formula & symmetry & system & measured & theory & remark & result \\
\hline
anticotunnite Rb2S & - & - & Rb2S (Fm-3m): volume = 37.31 Å³/atom (diffraction) & vdW-DF-cx & - & V/N 34.1 Å³ per atom \\
tetragonal In4MgSc3 & #139 & - & - & r²SCAN+rVV10 & - & crystal density 5.88 g/cm3; energy relative to competing phases 24 meV/atom; atomisation energy per atom 3.62 eV atom⁻¹; density of states at the Fermi energy 0.47 per eV per atom \\
orthorhombic SrSi6N8 & #44 & - & - & r2SCAN & - & formation energy -1.30 eV atom⁻¹ \\
karrooite (Ti2MgO5) & - & - & band gap = 3.4 eV (pseudobrookite) & HSE06 & - & calculated bandgap energy 4.48 eV \\
Ag2SeO4 & Fddd & - & volume = 14.60 Å³/atom (diffraction) & r²SCAN+rVV10 & - & V/N 13.9 Å³ per atom \\
monoclinic Al5As3S3 & #8 & - & - & HSEsol & without LO-TO splitting & highest phonon wavenumber at q = 0 (without LO–TO splitting) 436 cm⁻¹ \\
tetragonal SnCa2Ge2 & #127 & - & - & r2SCAN & - & V/N 24.5 Å³ per atom \\
Ta2Nb2AuC3 & P63/mmc & - & - & r2SCAN & - & modulus of rigidity (G) 94 GPa; Young's modulus 251 GPa \\
tetragonal TlTi3 & #139 & - & - & r2SCAN & - & formation energy -0.06 eV atom⁻¹ \\
Sr3Sc4O9 & R3 & - & - & r²SCAN, harmonic & - & minimum optical phonon frequency at q = 0 (r2SCAN, imaginary given as negative) 41 cm⁻¹; highest optical phonon frequency at the Gamma point calculated with r2SCAN without LO/TO splitting 732 cm⁻¹; softest cell-doubling zone-boundary phonon in r2SCAN (imaginary frequencies given as negative) -16 cm⁻¹; most negative vibrational frequency with the r2SCAN meta-GGA (0 if all frequencies are real) -16 cm⁻¹; ω_max (r2SCAN) 732 cm⁻¹ \\
orthorhombic KBrO4(110) slab & #62 & - & - & r2SCAN & - & surface energy per unit area 0.40 J/m^2 \\
bcc Ta & - & - & - & r2SCAN & - & hyperbolic bandwidth 0.00 eV; chroma in the L*a*b* color space 15; lightness index L* 67.8; colour coordinate a* 15; b* (yellowness/blueness) -3; minimum ħω_p over polarizations 8.85 eV \\
Pd2TiIn & Fm-3m & (110) surface & - & r2SCAN & - & work function φ 4.34 eV \\
wurtzite CdO & #186 & - & - & r2SCAN & - & net spin moment 0.00 μ_B/atom \\
olivine Mn2GeS4 & - & - & - & r2SCAN & - & modulus of rigidity (G) 30 GPa; Young's modulus 77 GPa \\
PbTi2O5 & Pmmn & - & - & r2SCAN & - & net spin moment 0.00 μ_B/atom \\
Ti2BN & Cmcm & - & - & r²SCAN+rVV10 & - & net spin moment 0.00 μ_B/atom \\
Zn2TeSe & P-4m2 & - & - & r2SCAN & - & V/N 25.6 Å³ per atom \\
orthorhombic PbNi2Tm6 & #71 & - & - & r2SCAN & - & V/N 24.3 Å³ per atom \\
monoclinic Rb2TeSe4 & #12 & - & - & r²SCAN+rVV10 & - & lattice thermal conductivity along the most conductive direction at room temperature (BTE, r2SCAN) 1.41 W/(m K); κL/κL,bulk for 50 nm grains at room temperature (r2SCAN+vdW) 78.5 % \\
cubic Os17Mn12 & #217 & - & - & r2SCAN & - & V/N 13.4 Å³ per atom \\
orthorhombic In2PdLa & #63 & - & volume = 23.24 Å³/atom (diffraction) & r2SCAN & - & V/N 23.9 Å³ per atom \\
GaTa2C MAX phase & #194 & - & - & r²SCAN, at 300 K with vibrations & - & equilibrium volume at room temperature (r2SCAN + phonons) 14.28 Å³ per atom \\
tetragonal Zn2Ca3Li5 & #127 & - & - & r2SCAN & - & crystal density 1.93 g/cm3; energy relative to competing phases 22 meV/atom; atomisation energy per atom 1.79 eV atom⁻¹; density of states at the Fermi energy 0.58 per eV per atom \\
monoclinic Ga2S3 & - & - & band gap = 3.4 eV, density = 3.7 g/cm³ (monoclinic, 298 K) & HSE06 & - & calculated smallest direct band-gap energy Eg,dir 2.92 eV; crystal density 3.51 g/cm3; energy relative to competing phases -27 meV/atom \\
N2O & Pnma & - & - & HSE06 & - & calculated bandgap energy 7.52 eV \\
Ruddlesden-Popper RuBa2O4 & - & - & - & r2SCAN & - & formation energy -2.31 eV atom⁻¹ \\
rhombohedral CaTiVP3O12 & #161 & - & - & Boltzmann equation in the hybrid HSE06 & - & relative coherence contribution to the lattice thermal conductivity at room temperature (BTE, HSE06) 29.18 %; mean ratio of phonon linewidth to phonon frequency at room temperature from the Boltzmann equation with HSE06 force constants 2.96 % \\
triclinic VZn2BiO6 & #2 & - & - & r²SCAN+rVV10 & - & bulk modulus B0 91 GPa \\
tetragonal ZnY2O2 & #139 & - & - & r²SCAN with the coupling to phonons & - & Sommerfeld constant from r2SCAN with any spin-orbit coupling correction included 3.22 mJ/(mol K²) \\
orthorhombic Sc2Si3(100) slab & #43 & - & - & r2SCAN & - & work function φ 3.60 eV \\
monoclinic Zr4BN2 & #12 & - & - & r2SCAN & - & modulus of rigidity (G) 113 GPa; Young's modulus 278 GPa \\